At the PET-OMat-S (machine-learned potential) level, low-temperature Al11Mn4 (+1.2% equibiaxial strain in (100)) shows a cell volume per atom of 14.2 Å³/atom. Experiment gives unstrained Al11Mn4 (P-1) a volume of 14.45 Å³/atom (diffraction).

According to PBEsol, samarium monosulphide in Fm-3m has a cell volume per atom of 23.0 Å³/atom. As measured, it has a volume of 23.15 Å³/atom (diffraction).

At the PET-MAD-S 1.6 (machine-learned potential) level, Hf3Se8Sn in P-4 shows a cell volume per atom of 33.1 Å³/atom.

According to PBEsol, CoRh in P3m1 has a cell volume per atom of 12.1 Å³/atom.